In experiments on WNiO4 (P2/c), the ordered moment is 2.25 μB (for Ni, by neutron diffraction, on a single crystal). We ran PBEsol+U on WNiO<sub>4</sub> (P2/c) (-1.5% uniaxial strain along [001]) and found that its maximum site-projected spin moment is 1.790 μ_B. We ran DFT-PBE on Cu<sub>2</sub>Ni<sub>2</sub>N (P4/mmm) (-0.8% uniaxial strain along [110]) and found that its maximum site-projected spin moment is 0.265 μ_B.